Pd$_{3}$Te$_{2}$, thin film exposing the (010) face, ~11 Å thick, outermost Te replaced by Se; r2SCAN; work function Φ: 4.89 eV
Hf$_{2}$NbC$_{3}$ (I4/mmm); r2SCAN; mean atomic volume: 12.0 Å³ per atom
SrIrZn2 (R-3m), (10-10) surface, 9.9 Å film; r2SCAN; work function Φ: 3.48 eV
Na$_{2}$H$_{4}$AlO$_{4}$Cl (P4/nmm), N$_\text{O}$ defect, substitution level 1/16; MS1; net spin magnetisation per cell: 1 μB; largest atomic spin magnetic moment: 0.591 μB
Ba$_{3}$Mn$_{2}$CoO$_{9}$ (R3m), neutral v$_\text{O}$ defect (site 1 of 3), calculated in a cell of 30 atoms; HSE06; electronic density of states near the Fermi level (within about 0.4 eV): 0.000 states/eV per atom; net spin magnetisation per cell: 0.000 μB; largest atomic spin magnetic moment: 2.699 μB
Pd$_{8}$Zn$_{2}$As(001) surface (Immm), film 13.2 angstroms in thickness; HSE06; calculated VBM–CBM gap: 0.00 eV
wolframite-type InVO$_{4}$, Ga$_\text{V}$ defect, substitution level 1/4; r2SCAN; substitutional energy: 6.26 eV
pyrochlore In$_{2}$Ir$_{2}$O$_{7}$; PBEsol; theoretical density: 9.618 g/cm^3; avg. NN distance r$_{NN}$: 2.020 Å; unit cell dimension a: 10.01 Å; average bond length from In to its 8 closest atoms: 2.355 Å [measured: a = 9.988 Å (295 K, powder X-ray diffraction)]